Compound & Symmetry & System & Functional & Remark & Result & lab value \\
\hline
tetragonal trisodium phosphate (Na3PO4) & I-42m, #121 & - & RPBE+U & - & electron effective mass 0.51 mₑ & - \\
trigonal SnSi3C2Ge2 & P3m1, #156 & +1% isotropic strain within the (0001) plane & GFN1-xTB (tight binding) & - & electronic density of states near the Fermi level (within about 0.4 eV) 0.109 states/eV per atom; strain-induced change in total energy 1.955 meV per atom; mean biaxial stress (tension positive) 1.810 GPa & - \\
monoclinic Ag2CoSiO4 & Pc, #7 & - & PBE+U & - & volume 13 Å3/atom & - \\
Mo & Fm-3m & - & PBE & - & volume 16 Å3/atom & Mo (Im-3m): volume 15.59 Å³/atom (diffraction) \\
monoclinic LaScCu2O4 & C2/m, #12 & - & PBE & - & avg. NN distance at the Sc site (6 neighbors) 2.185 Å & - \\
orthorhombic Li4AuNiO5 & Cmcm, #63 & - & r²SCAN & - & largest on-site spin moment 1.840 μ_B & - \\
rhombohedral antimony(III) telluride (Sb2Te3) & R-3m, #166 & -1.5% isotropic strain within the (0001) plane & r2SCAN+rVV10 & - & strain-induced change in total energy 3.641 meV per atom; mean biaxial stress (tension positive) -1.192 GPa & - \\
willemite-II Si3N4 & I-43d & -1% uniaxial strain along [111] & GFN1-xTB (tight binding) & without LO-TO splitting & maximum zone-center phonon frequency (no LO-TO splitting) 760 cm-1 & unstrained Si3N4 (P63/m): highest zone-centre phonon 1047 cm⁻¹ (Raman) \\